A Sb-for-Ge substitution (Sb_Ge) in Bi2GeO5 (space group Cmc21, No. 36) (1 out of 4) was studied in HSE06, where its calculated gap between the highest occupied and lowest unoccupied levels equals 1.319 eV, its total spin moment ms of the cell equals 1 Bohr magnetons and its maximum spin magnetic moment on a single atom equals 0.209 Bohr magnetons.
In the lab, Mg0.2Zn0.8O (wurtzite, P63mc) shows a band gap of 3.58 eV (film, 300 K, UV-Vis transmittance and reflectance). Within r2SCAN, a neutral Mg-site vacancy (V_Mg) in ordered Mg0.2Zn0.8O (space group R-3m, No. 166) (40-atom simulation cell) is found to have a calculated largest Eg near the Fermi energy of 2.112 eV and a calculated gap between the highest occupied and lowest unoccupied levels of 0.000 eV.
Ag4SeSO8 (space group F222, No. 22) was studied in B3LYP, where its calculated bandgap equals 2.71 eV.
The (010) face of iron nickel boride FeNiB2 (space group Pmn21, No. 31) (10.1 Å thick layer) was studied in PBE (remark: doubtful), where its calculated bandgap equals 0.00 eV.